First-principles data

## Y2Tc3Si4 (P21/c)
r2SCAN results
density: 6.69 g/cm³
energy above competing phases: -27 meV/atom
cohesive energy: 5.83 eV/atom
states at Fermi level: 0.45 per eV per atom

## Y2In (P63/mmc)
PBEsol results
volume: 27 Å³/atom
experimental value: volume = 28.26 Å³/atom (diffraction)

## CaZnGe (P63/mmc), (0001) surface
r2SCAN results
work function: 1.7 eV

## KBaNbS4 (Pnma)
r2SCAN+rVV10 results
volume: 29 Å³/atom

## Zr₄TaAl₃(411) slab (I4/mcm)
PBEsol results
work function: 4.0 eV

## Nb3Sb (Pm-3n), (100) surface
r2SCAN results
work function: 3.8 eV

## Sr₇Al₁₂TaO₂₄Se₂ (P1)
HSE06 results
calculated band gap: 2.1 eV

## Cd₃Te₂S (P3m1)
r2SCAN+rVV10 results
density: 5.54 g/cm³
energy above competing phases: 45 meV/atom
cohesive energy: 2.57 eV/atom

## 2H-BaCoO₃
r2SCAN results
formation energy: -2.1 eV/atom

## Ba₂ScSbO₆ (Fm3̄m)
DD-RSH-CAM with spin-orbit coupling results
calculated excess of the least direct gap over the band gap by DD-RSH-CAM: 0.01 eV

## BiSb7Te12 (C2/m)
r2SCAN+D4 results
density: 6.44 g/cm³
energy above competing phases: -3 meV/atom

## BeCdSn2P4 (I-4)
r2SCANh results
formation energy: -0.2 eV/atom

## MoCoAs (Pnma)
r2SCAN results
shear modulus: 98 GPa
Young's modulus: 254 GPa

## Zn₃SeS₂(010) slab (Imm2)
r2SCAN results
surface energy: 0.5 J/m2

## Mg3HfCu8 (P3m1), (10-11) surface
r2SCAN results
surface energy: 1.6 J/m2

## La₈Sc₇RhO₂₄ (P1̄)
HSE06 results
net magnetic moment: 0.0 μB/atom